DFT results

ScZr3 (P63/mmc) was studied in r²SCAN, where its energy of formation equals -0.01 eV per atom.

V$_4$O$_9$ (vanadium oxide) (No. 62) was studied in r2SCAN+U, where its bulk modulus equals 116 GPa.

Within HSE06+D3, RbMgAsO$_4$·6H$_2$O (No. 31) is found to have an energy of formation of -1.39 eV per atom.

Within HSE, BaPbBr$_2$F$_2$ (No. 99) (remark: with spin-orbit coupling) is found to have an energy above competing phases of 41 meV/atom.

Within HSE, Ba2GeAs2 (P21/c) is found to have a computed least direct gap of 1.17 eV.

Within r²SCAN, the (010) surface of La-Ni-Al compound La$_3$Ni$_3$Al (No. 63) (remark: on (010), C next to La, H to La and Ni) is found to have a barrier to splitting adsorbed CH4 in r2SCAN of 0.71 eV, a barrier to splitting gaseous CH4 in r2SCAN of 0.611 eV, an energy of CH4's fragments side by side in r2SCAN of -0.71 eV and a transition-state energy for splitting CH4 in r2SCAN of 0.61 eV.

L21 Co$_2$NbAl was studied in r2SCAN+rVV10, where its energy of formation equals -0.45 eV per atom.

A substitutional Al impurity at the Pt site in CdI2-type platinum(IV) oxide was studied in the study of a defect (r2SCAN+rVV10, against HSE06's band edges), where its defect's formation energy in mid-gap, under the growth that favours it equals 0.78 eV.

Ba$_2$OSe (No. 129) was studied in r2SCAN+rVV10, where its depth of the self-trapped hole's level equals 0.84 eV and its hole self-trapping energy equals 0.20 eV.

mercury(II) iodide nitrate (Hg(NO$_3$)I) (No. 62) was studied in HSE, where its computed band gap equals 3.69 eV.

Within r²SCAN, ScTaN$_2$ (scandium tantalum nitride) (No. 123) is found to have a bulk modulus of 287 GPa.

Within the study of adsorption in BEEF-vdW (on RPBE's structures), the (11$\bar{2}$1) surface of Ag-Ga compound Ag$_2$Ga (No. 189) (slab: large) is found to have a spread of the adsorption energy of H over BEEF-vdW's ensemble of 0.12 eV, a spread of the adsorption energy of CO over BEEF-vdW's ensemble of 0.16 eV and a spread of the adsorption energy of H less that of CO over BEEF-vdW's ensemble of 0.09 eV.

Within an optimally tuned hybrid with spin-orbit coupling, KLaPdO$_3$ (potassium lanthanum palladium oxide) (No. 12) is found to have a computed band gap of 2.43 eV.

Within HSEsol, Cs7SrPd4I24 (Fmm2) is found to have a volume of 39.6 Å³ per atom.

Interstitial Ag in CuGa3As2Te2 (P-4m2) was studied in a hydrogen-like model (on r2SCAN+rVV10's band mass) (remark: a hydrogen-like estimate), where its defect's donor level, below the conduction-band bottom equals 0.01 eV and its defect's deepest level, from the nearer band edge equals 0.01 eV.

Within GGA-PBEsol, Ta$_3$B$_2$ (tantalum boride) (No. 127) is found to have a bulk modulus of 277 GPa.

La$_2$YO$_3$ (lanthanum yttrium oxide) (No. 164) was studied in r²SCAN, where its density equals 7.19 g/cm³, its energy above competing phases equals 65 meV/atom, its cohesive energy equals 6.50 eV/atom and its states at Fermi level equals 0.48 per eV per atom.

The (100) surface of Cu$_3$O$_2$(BO$_3$) (No. 14) was studied in r²SCAN, where its surface energy equals 0.66 J/m².

Ba$_2$W$_3$O$_{10}$ (barium tungsten oxide) (No. 12) was studied in r2SCAN+rVV10, where its bulk modulus equals 137 GPa.

A (20-23)-oriented surface of InPt2Dy (P6_3/mmc) was studied in r²SCAN, where its surface energy equals 1.34 J/m².

Within r2SCAN+U, BaCoO$_2$ (barium cobalt oxide) (No. 152) is found to have a largest atomic moment of 2.38 μB, a magnetisation of 0.00 T and a lead of parallel spins over the best other order of -74 meV per magnetic atom.

the (010) ZnNiSi$_2$O$_6$ surface (No. 15) was studied in r2SCAN+rVV10 (remark: about 0.6 eV more on a face of like energy), where its semilocal electron affinity equals 3.48 eV and its semilocal ionisation energy equals 6.71 eV.

Within HSE, BWO (Bi$_2$WO$_6$) (No. 41) (remark: without LO-TO splitting) is found to have a top optical phonon of 1007 cm⁻¹. In experiments on Bi2WO6 (orthorhombic Aurivillius, Pca21), the highest zone-centre phonon is 816 cm⁻¹ (powder, 300 K, Raman).

The (201) surface of Sc-Ru compound Sc$_5$Ru (No. 12) was studied in r2SCAN+rVV10, where its work function equals 3.40 eV.